{"formula": "tetragonal Zn2TiO4", "sg": "P4122", "xc": "HSE06 hybrid DFT", "density [g/cc]": 5.293, "mean nearest-neighbor separation [angstrom]": 1.951, "a [angstrom]": 6.014, "c-axis lattice parameter [angstrom]": 8.418, "mean first-shell distance ⟨R⟩ for the Zn site [angstrom]": 2.065, "experimental value": "a = 6.007, c = 8.415 Å (powder XRD); Zn2TiO4 (spinel, Fd-3m): density = 5.12 g/cm³"}
{"formula": "monoclinic ordered Ba0.5Ca0.5Rh2In", "sg": "P2/m", "xc": "r2SCAN meta-GGA", "heat of formation [eV atom⁻¹]": -0.4}
{"formula": "tetragonal BaSe2Te", "sg": "P-421m", "xc": "M06-SX", "calculated electronic band gap [eV]": 2.2}
{"formula": "orthorhombic Nb3W3Mo2", "sg": "Cmm2", "xc": "HSE06 hybrid DFT", "mean density of states in a window of roughly ±0.2 eV centred on E_F [states/eV per atom]": 0.473}
{"formula": "rhombohedral CrAs2Se6", "sg": "R3", "case": "fixed CrP2Se6 cell", "xc": "rev-vdW-DF2", "mean density of states in a window of roughly ±0.2 eV centred on E_F [states/eV per atom]": 0.608, "DOS spin polarization near E_F [%]": 51.91, "maximum local spin moment [μ_B]": 2.531}
{"formula": "hexagonal SrAgBi", "sg": "P-6m2", "xc": "HSE06 hybrid DFT", "compression modulus [GPa]": 39}
{"formula": "rhombohedral PdAuSn6", "sg": "R-3", "xc": "PET-OMat-S (machine-learned potential)", "remark": "without LO-TO splitting", "maximum zone-center phonon frequency (no LO-TO splitting) [cm⁻¹]": 161}
{"formula": "Na2SiMoN4", "sg": "I-4", "xc": "GGA-PBEsol", "minimum optical phonon frequency ω_min at the Γ point (imaginary modes negative) [cm⁻¹]": 121.7, "mean clamped-ion dielectric constant": 5.394, "long-wavelength refractive index n_∞ averaged over polarisation directions": 2.322, "signed birefringence (n_ε − n_ω)": 0.031}
{"formula": "KNp2Te6", "sg": "Immm", "xc": "HSE06 hybrid DFT", "remark": "doubtful: the k-points may have missed a band edge, or a crossing of bands", "magnetic moment [μB/atom]": 0.8}
{"formula": "TaNb3C2N2", "sg": "P3m1", "xc": "r²SCAN+rVV10", "calculated electronic band gap [eV]": 0.0}
{"formula": "C40 TiSi2", "xc": "HISS", "calculated electronic band gap [eV]": 0.0, "experimental value": "TiSi2 (face-centred orthorhombic, Fddd): band gap = 0 eV (a metal, no gap)"}
{"formula": "monoclinic Ba2PbZr3O9", "sg": "C2", "xc": "GGA-PBEsol", "remark": "doubtful", "orientationally averaged effective hole mass (harmonic average) [m0]": 1.425}